Q: What does DFT-PBEsol give for YInAl$_2$N$_4$ (yttrium indium aluminum nitride) (space group #123) (on the lattice of ScInAl2N4)?
A: The elastic constant C33 is 487.8 GPa, the elastic constant C44 is 165.9 GPa, the Poisson's ratio (Hill average) is 0.251, the longitudinal speed of sound in a polycrystal is 9.036 km/s, the transverse speed of sound in a polycrystal is 5.208 km/s and the elastic Debye temperature is 790.2 K.

Q: What does PET-OMat-S (machine-learned potential) give for niobium dioxide (NbO$_2$) (space group #88) (-0.8% uniaxial strain along [001])?
A: The volume is 12.2 Å³/atom.

Task: estimate the DFT-PBEsol result for KLaTi$_2$O$_6$ (potassium lanthanum titanium oxide) (space group #38) (+0.5% biaxial strain in the (001) plane).
Answer: lattice constant a 7.838 Å, lattice constant b 5.520 Å, lattice constant c 5.475 Å, density 5.184 g/cm³, mean distance to the nearest neighbour 2.084 Å and shortest distance from La to its first shell of neighbours 2.632 Å

Q: What does DFT-PBE give for hafnium germanate (HfGeO$_4$) (space group #7)?
A: The volume is 10.7 Å³/atom.
Experiment gives HfGeO4 (I41/a) a volume of 10.34 Å³/atom (diffraction).